First-principles data

Compound; Space group; Case; lab value; Theory; Remark; Highest zone-center phonon [cm⁻¹]
zircon-type lutetium phosphate; I41/amd, No. 141; ε_[001] = -1.5%, uniaxial; unstrained LuPO4 (I41/amd): highest zone-centre phonon 1069 cm⁻¹ (single crystal, polarized micro-Raman at room temperature); PBEsol; without LO-TO splitting; 1055